- monoclinic Nb2NaKO6 in Pm, monoclinic, -2.25% isotropic strain within the (001) plane: hybrid DFT (HSE06) calculated band gap 3.26 eV
- Cs2PtCl2Br2 in Pmm2, -1% biaxial strain in the (001) plane: PET-OMAD-S (machine-learned potential) (remark: without LO-TO splitting) highest zone-center phonon 314 cm⁻¹
- Mg6SnAl in P4/mmm: PET-MAD-S 1.6 (machine-learned potential) (remark: without LO-TO splitting) highest zone-center phonon 266 cm⁻¹
- monoclinic ordered InP0.4As0.6 in Cm, monoclinic: r²SCAN0 calculated band gap 1.67 eV; vs lab value: InP0.4As0.6 (alloy, F-43m): band gap 0.79 eV (film, 77 K, photoluminescence)
- orthorhombic Si6SnC2Ge3 in Fmm2, orthorhombic: DFT (LDA) formation energy 0.31 eV per atom
- tetragonal Pt5ZrAs in P4/mmm, tetragonal: OFR2 density of states within about 0.2 eV of the Fermi level 0.390 states/eV per atom
- triclinic Au2SbAsS4 in P1, triclinic: DFT (r2SCAN) mean electronic relative permittivity 8.038, long-wavelength refractive index (mean over directions) 2.835
- orthorhombic CdZnLa2Cs2Te6 in Amm2, orthorhombic: DFT (PBEsol) mean electronic relative permittivity 6.592, long-wavelength refractive index (mean over directions) 2.567